Within LDA, the orthorhombic AgSeTl(010) surface [Pnma] (11.5 Å thick layer) is found to have a calculated band gap E_g of 0.92 eV. Within PBEsol, Si replacing N (SiN) in tetragonal NSc [I4/mmm] (-1% (001) epitaxial strain, dopant fraction 1/16) (remark: doubtful) is found to have a DOS near E_F (about ±0.4 eV) of 0.171 states/eV per atom. Within WC, the (111) surface of Ni [Fm-3m] (10.0 Å film) is found to have a net magnetization of 0.67 Bohr magnetons per atom. Within PBEsol, the (10-10) surface of MnBi [P63/mmc] (11.2 Å film) is found to have a workfunction of 4.31 eV. the rhombohedral CoIr(11-20) surface [R-3m] (5.2 Å thick layer) was studied in LDA, where its surface energy σ equals 3.31 J m⁻². the chalcopyrite MgN2Si(110) surface (8.1 Å thick layer) was studied in PBE+D3(BJ), where its electron affinity equals 2.88 eV. Within PBEsol, rhombohedral CrCuS2 [R3m] is found to have a cell parameter a of 3.461 Å and a unit cell dimension c of 18.12 Å. Measurements on it find a = 3.483, c = 18.72 Å (rhombohedral). Neutral H in an interstitial position (H_i) in rocksalt CHf [Fm-3m] (supercell of 32 atoms, under hafnium-rich conditions) was studied in PBE, where its defect formation energy equals 0.85 eV. Within PBEsol, cubic NZr is found to have a cell parameter a of 4.552 Å, a mass density of 7.410 g cm⁻³, an average nearest-neighbor distance of 2.276 Å and an average bond length from Zr to its 6 closest atoms of 2.276 Å. Experimentally, it has a = 4.575 Å and a density of 7.32 g/cm³ (fcc). rhombohedral Li2NbO6Ta [R3] was studied in LDA (remark: doubtful: it includes the strain energy of another functional's geometry), where its energy of mixing ΔE_mix (reference states: LiTaO3 and LiNbO3, both in space group R3c) equals 1.246 meV per atom. Within r²SCAN+rVV10, trigonal BiO6SbSr [P312] is found to have an effective mass of electrons of 0.46 m0. the rutile-type MoO2(001) surface (5.4 Å thick layer) was studied in WC, where its surface energy σ equals 1.47 J m⁻². Within r2SCAN, monoclinic AsLi4P3Se8 [Cm] is found to have an energy of mixing ΔE_mix (reference states: LiAsSe2 and LiPSe2, both in space group C2/m) of 0.984 meV per atom. the cubic LiMnPd2(110) surface [Fm-3m] (4.3 Å thick layer) was studied in r2SCAN, where its net magnetization equals 1.20 Bohr magnetons per atom. The (001) surface of gamma-SnF2 [P41212] (6.1 Å film) was studied in PBEsol, where its ionisation energy equals 5.81 eV. Within PBE+D3(BJ), a sheet of trigonal AsCd2I [P3m1] (1L nanosheet) is found to have a cleavage energy of 0.28 J m⁻².